DFT results

Formula & Symmetry & Case & Functional & Average volume per atom [A^3/atom] & observed \\
\hline
ordered SrZr₀.₅Ti₀.₅O₃ & Amm2 & - & SevenNet-l3i5+D3(BJ) (machine-learned potential) & 13.5 & - \\
B2 NiGa & Pm3̄m & - & MACE-MPA-0 (machine-learned potential) & 12.4 & volume 12.02 Å³/atom (diffraction) \\
Bi1 Fe1 V1 & F4̄3m & - & PET-OMat-S (machine-learned potential) & 17.4 & - \\
NbW3O8 & Cmmm & - & PET-OMAD-S (machine-learned potential) & 11.2 & - \\
Ca1 Cl2 Cs2 H2 & P4/mmm & - & PET-MAD-S 1.6+D3(BJ) (machine-learned potential) & 32.5 & - \\
Mn4 Ni3 Pd1 & Im3̄m & - & CHGNet 0.3.0 (machine-learned potential) & 13.1 & - \\
Ag2 Na1 P1 S4 & I4̄2m & -3.6% [001] uniaxial strain & MACE-MPA-0 (machine-learned potential) & 22.7 & - \\
ordered Mg₀.₂Zn₀.₈O & R3̄m & ε_biax = -1.5% in the (0001) plane & DFT-PBEsol & 9.5 & - \\